First-principles data

Calculations on WFe4CoAl4 (space group P4/nmm) with DFT (r2SCAN) yield a mass per unit volume of 8.15 g cm⁻³, an energy relative to competing phases of 51 meV atom⁻¹, a cohesive energy E_c of 4.80 eV atom⁻¹ and a density of states at the Fermi level of 0.35 per eV per atom.
With r²SCAN+rVV10, we obtain for TlAsTe₂ (space group I4₁md, #109) a mass per unit volume of 7.22 g cm⁻³, an energy relative to competing phases of 26 meV atom⁻¹ and a cohesive energy E_c of 2.72 eV atom⁻¹.
With r²SCAN+rVV10, we obtain for SrIBr (space group Pnma) a mass per unit volume of 4.93 g cm⁻³, an energy relative to competing phases of -30 meV atom⁻¹ and a cohesive energy E_c of 3.84 eV atom⁻¹.
With DFT (r2SCAN), we obtain for K₄TiRuO₆ (space group Amm2, #38) an atomic volume of 16.1 Å^3/atom.
Calculations on AgMnCrTe₄ (space group Imma, #74) with DFT-PBE yield a magnetic moment per atom of 0.87 Bohr magnetons per atom.
With HSE06 with spin-orbit coupling, we obtain for pyrite-type platinum diarsenide a HSE06 direct–fundamental gap difference including SOC of 0.74 eV and an E_g(HSE06) − E_g(HSE06+SOC) of -0.02 eV.
With DFT-PBEsol, we obtain for Cs₂HfF₆ (caesium hexafluorohafnate) (space group P3̄m1, #164) an atomic volume of 19.3 Å^3/atom. Measurements on Cs2HfF6 (P-3m1) find a volume of 19.65 Å³/atom (diffraction).
Calculations on KNiAuF₆ (space group I4̄m2, #119) (transition: Néel) with r²SCAN+U fit to orders yield a Néel temperature in the mean-field approximation from a fit to the energies of magnetic configurations of 89 K, a Curie–Weiss temperature Θ_CW from exchange parameters fitted to magnetic orderings of -168 K, a spin-wave bandwidth (total-energy mapping method) of 33 meV and a magnon speed from a fit to the energies of magnetic configurations of 28.3 km s⁻¹.